Measurements on Bi2O2Se (I4/mmm) find an ionisation energy of 5.1 eV (n-type, valence band level). r2SCAN predicts that a bismuth oxyselenide(101) slab (I4/mmm) (11.1 Å thick layer) has an IP of 4.78 eV.
r2SCAN predicts that GeSSe (P-3m1) has a mean density of states in a window of roughly ±0.4 eV centred on EF of 0.149 states/eV per atom.
LDA predicts that a N2 Si1 Ti1(112̄0) slab (R3̄m) (5.6 Å thick layer) (remark: doubtful: it includes the strain energy of another functional's geometry) has a surface energy γ of 2.79 J m-2.
HSE06 predicts that a nanosheet of Bi2 Ge1 Te4 (R3̄m) (1-layer slab) has an electron affinity of 4.09 eV.
PBEsol gives the (110) surface of FeB (I41/amd) (5.1 Å film) a surface energy γ of 2.58 J m-2.
rev-vdW-DF2 gives a neutral nitrogen vacancy (next to 1 Nb and 4 Ti) in C1 N1 Nb1 Ti1 (P6̄m2) (36-site supercell, all Δμ = 0 relative to the elemental phases) (remark: doubtful: it includes the strain energy of another functional's geometry) a formation energy of 3.61 eV.
PBEsol gives a neutral W vacancy in hexagonal WC (P-6m2) (36-atom cell, C-rich) a formation energy of 6.34 eV.
When bulk PtGa2 (CaF2 type, Fm-3m) is measured, the band gap is 0 eV (a metal, no gap). PBE predicts that a CaF2-type PtGa₂(110) slab (10.5 Å thick layer) has a calculated bandgap of 0.00 eV.
r2SCAN predicts that a neutral carbon interstitial in L12 PtNi₃ (Pm3̄m) (nickel-rich, 32 atoms/cell) (remark: doubtful: it includes the strain energy of another functional's geometry) has a formation energy of 0.71 eV.
PBE predicts that an Al1 As3 In2(112̄0) slab (P3m1) (6.4 Å thick layer) has an IP of 5.09 eV.
PBE predicts that a L12 MnNi₃(111) slab (Pm3̄m) (4.1 Å thick layer) has a mean density of states in a window of roughly ±0.2 eV centred on EF of 1.115 states/eV per atom, a spin polarisation in the vicinity of the Fermi level of -59.37 % and a maximum atom-resolved spin moment of 3.661 Bohr magnetons.
r²SCAN+SOC predicts that an Ag2 La1(110) slab (Imma) (6.0 Å thick layer) has a calculated bandgap of 0.00 eV.
r²SCAN+D3(BJ) predicts that Al substituting for Ge in GeS2 (C2/m) (1 in 12) has a lattice constant a of 10.78 angstrom, a lattice parameter b of 5.849 angstrom, a cell parameter along the c axis of 5.806 angstrom, an average bond length at the dopant site (4 nearest neighbors) of 2.256 angstrom and a change in average atomic volume of -0.561 %.
PBE gives the (010) surface of TiTaSiGe (Cm) (5.4 Å film) a mean density of states in a window of roughly ±0.2 eV centred on EF of 0.840 states/eV per atom.
PW91 gives ordered Al₀.₅Ga₀.₅As (Cm) a calculated bandgap of 1.18 eV.
PBE predicts that nitrogen-site oxygen (site 1 of 4) in ordered Ge₁.₅Si₁.₅N₄ (C2) (x_O = 6.25%) has a calculated E_LUMO − E_HOMO of 0.143 eV.
r2SCAN gives an Al1 O6 Sc1 Y2(112̄0) slab (P6̄m2) (5.3 Å thick layer) an IP of 5.03 eV.
PBE gives a Ge2 Si1(100) slab (C2/m) (12.0 Å layer with hydrogen surface passivation) an IP of 4.43 eV.
PBE predicts that tin-site gallium in ordered Sn₀.₁₂₅Ge₀.₆₂₅Si₀.₂₅ (P3m1) (site fraction 1/4) has a lattice constant a of 4.066 angstrom, a cell parameter along the c axis of 13.43 angstrom, an average bond length at the dopant site (4 nearest neighbors) of 2.451 angstrom and a change in average atomic volume of -1.618 %.
PBE gives a film with its surfaces parallel to the (001) planes of cobalt (~9 Å thick) a net spin moment of 1.71 μB/atom.
PBEsol predicts that a Cl1 H1 Li2(101̄0) slab (R3̄m) (6.7 Å thick layer) has an IP of 4.77 eV.
PBE gives a neutral arsenic-on-gallium antisite (next to 3 As and 1 P) in As2 Ga4 P1 Sb1 (P3m1) (32 atoms/cell) a mean density of states in a window of roughly ±0.4 eV centred on EF of 0.132 states/eV per atom.
PBE gives Al3 As2 N1 (I4̄m2) a calculated E_LUMO − E_HOMO of 0.172 eV and a calculated widest DOS gap near the Fermi level EF of 0.208 eV.
Experimentally, PbS0.5Se0.5 (alloy, Fm-3m) has a band gap of 0.33 eV (300 K). r2SCAN gives ordered PbS₀.₅Se₀.₅ (R3̄m) a calculated min. direct gap of 0.738 eV.